compound; symmetry; functional; ΔEf [eV per atom]; measured
Fr2CaZn3F12; #166; r²SCAN; -2.71; -
TlHgCdCl5; #15; r²SCAN+rVV10; -1.12; -
CaLaFe2O6; Pmn21; r²SCAN+U; -2.53; -
C12H14Cl2N2Pd; P-1; r²SCAN+rVV10; -0.15; -
TlBi(SeO4)2; R-3; r²SCAN; -0.91; -
NpIrAl4Si2; #123; r²SCAN; -0.62; -
V4Ge2CN; #164; r²SCAN; -0.67; -
Sr2Zn4GeSi3; #115; r²SCAN; -0.34; -
TiNi4Pd; F-43m; r²SCAN; -0.31; -
MgGa2; #65; r²SCAN; -0.07; MgGa2 (phase not stated): formation enthalpy -34.2 kJ/mol (referred to solid Mg and solid Ga)
Mg3Ni20B6; #225; r²SCAN; -0.29; -
Hf2MnAg; #123; r²SCAN; -0.03; -
La3Y4Te8; C2/m; r²SCAN+rVV10; -1.71; -
Na4NpSb3Te8; R-3m; r²SCAN+rVV10; -0.73; -
CuPuF6; P-1; r²SCAN+U; -3.05; -
Y2Cu2O5; #12; r²SCAN; -2.43; Y2Cu2O5 (Pna21): formation enthalpy -2210 kJ/mol, or -2.545 eV/atom (powder, 298.15 K)
C10H24N2O2; #4; r²SCAN+rVV10; -0.26; -
Ag3F4; #122; r²SCAN; -1.24; -
Sr3AlP3; #64; r²SCAN+rVV10; -1.26; -
N2H9InP2O8; #43; r²SCAN; -1.40; -
LaRuGe2; #62; r²SCAN; -0.72; -
K4Mg2PbSn; #38; r²SCAN; -0.24; -
TeSe3O; #1; r²SCAN+rVV10; -0.21; -
MgIrPdZn; #216; r²SCAN; -0.46; -